## NaAg3I4 in P-43m, cubic, -0.75% (001) biaxial strain
PBEsol results
effective mass of electrons: 0.21 m0

## CaTiO3 in P4mm, tetragonal
r2SCAN+SOC results
effective mass of electrons: 0.67 m0

## HfWO5 in Pmn21
LDA results
effective mass of electrons: 0.60 m0

## ordered MoS0.5SeTe0.5 in P21/m, monoclinic, -1.2% (001) biaxial strain
vdW-DF-cx results
remark: doubtful
effective mass of electrons: 0.61 m0

## CaF2 in Fm-3m, -1% biaxial strain in the (111) plane
r²SCAN results
effective mass of electrons: 0.56 m0

## K3TaO8 in I-42m, +1.5% biaxial strain in the (001) plane, other dimensions held
r²SCAN results
effective mass of electrons: 1.45 m0

## W3MoSe8 in Imm2, +1% biaxial strain in the (001) plane
PBE+D3(BJ) results
remark: doubtful
effective mass of electrons: 0.51 m0

## Sr2ZrSnO6 in I4/m, tetragonal
RPBE results
effective mass of electrons: 0.48 m0

## Ga2Al2B3As7 in I-4m2, tetragonal, P = 5 GPa
PBEsol results
remark: doubtful
effective mass of electrons: 0.58 m0

## ordered GaTe0.5Se0.5 in P3m1, trigonal
rev-vdW-DF2 results
remark: doubtful: the gap is so narrow that the bands may be inverted
effective mass of electrons: 0.10 m0

## Ca2ZrTiO6 in Fm-3m
PBE results
effective mass of electrons: 0.61 m0

## GaZnInO4 in R3m, rhombohedral
PBEsol results
effective mass of electrons: 0.19 m0
expt.: GaZnInO4 (R-3m): electron mass 0.2 m_e (Seebeck coefficient against carrier density)

## Ga4SiO8 in C2/m, monoclinic, P = 1.5 GPa
rev-vdW-DF2 results
effective mass of electrons: 0.29 m0

## ordered Sr0.5Ca0.5ZrO3 in P4/mmm, tetragonal
PBE+U results
effective mass of electrons: 0.52 m0

## PtZnSe2 in C2/m, monoclinic
PBE results
remark: doubtful: the gap is so narrow that the bands may be inverted
effective mass of electrons: 0.37 m0

## YSc2InN4 in Pmm2, orthorhombic, (001)-plane biaxial strain: +2%, cell clamped out of plane
PBEsol results
effective mass of electrons: 0.26 m0

## thortveitite-type Y2Si2O7, +1.12% [010]/[100] shear strain
PBEsol results
effective mass of electrons: 0.50 m0

## PtSe2, sheet
r²SCAN results
effective mass of electrons: 0.31 m0

## Pb2ZrSnO6 in P4/mmm
LDA results
effective mass of electrons: 0.28 m0

## SnSi7C8 in R3m, +2% uniaxial strain along [11-20], other dimensions held
GFN1-xTB (tight binding) results
remark: doubtful
effective mass of electrons: 0.68 m0

## PAsO4 in Pnma, orthorhombic, -0.8% (001) biaxial strain
PBE+rVV10L results
remark: doubtful
effective mass of electrons: 1.17 m0

## LaSb5O12 in R-3m, +2.4% biaxial strain in the (0001) plane
revPBE results
effective mass of electrons: 1.25 m0

## Mg2PCl in P-6m2
r²SCAN results
effective mass of electrons: 0.32 m0

## ordered W0.5Mo0.5Te1.25S0.25Se0.5 in Cm, monoclinic, +1.2% (100) biaxial strain
rVV10 results
effective mass of electrons: 0.87 m0

## zinc-blende AlP, +1.5% [110]/[001] shear strain
PW91 results
remark: doubtful
effective mass of electrons: 0.33 m0

## ordered SrZr0.5Hf0.5O3 in Amm2, orthorhombic
AM05 results
remark: doubtful: the result may have an error that comes from the set-up or the analysis
effective mass of electrons: 0.61 m0

## Pb2TiSnO6 in Pmm2
TPSS results
effective mass of electrons: 0.35 m0

## Mg2Zn5S6Se in R3m, rhombohedral
PBE results
effective mass of electrons: 0.18 m0

## ZnSnO2 in P4mm
r2SCAN+D3(BJ) results
effective mass of electrons: 0.53 m0

## ZnSn3O4 in P4mm, tetragonal
r2SCAN+rVV10 results
remark: doubtful
effective mass of electrons: 0.52 m0

## ordered Na2MgSe0.5S1.5 in P1, triclinic
PBEsol results
effective mass of electrons: 0.28 m0

## zinc-blende BP in F-43m, cubic
TASK results
effective mass of electrons: 0.29 m0
expt.: electron mass 0.67 m_e (zincblende, 300 K)